First-principles data

TiCu₂Br₆ (space group C2/m, No. 12) was studied in r²SCAN+rVV10, where its atomic volume equals 26 Å^3/atom.
Within r²SCAN+U, Co₃LiGe₂O₈ (space group C2/c, No. 15) is found to have an atomic volume of 10 Å^3/atom.
Experiment gives TlLi3 (Fm-3m) a volume of 18.55 Å³/atom (diffraction). TlLi₃ (space group Pm-3m, No. 221) was studied in r2SCAN, where its atomic volume equals 19 Å^3/atom.
Within r²SCAN+U, Mn₂LiF₇ (space group C2/c, No. 15) is found to have an atomic volume of 11 Å^3/atom.
Fe3AlO6 (space group Ima2) was studied in r2SCAN, where its atomic volume equals 10 Å^3/atom.
OsV₅Ge₂ (space group P-4m2, No. 115) was studied in r2SCAN, where its atomic volume equals 13 Å^3/atom.
Ni2MnOsO6 (space group R3) was studied in r²SCAN+U, where its atomic volume equals 10 Å^3/atom.
CuLuRaSe₃ (space group Cmcm, No. 63) was studied in r2SCAN, where its atomic volume equals 26 Å^3/atom.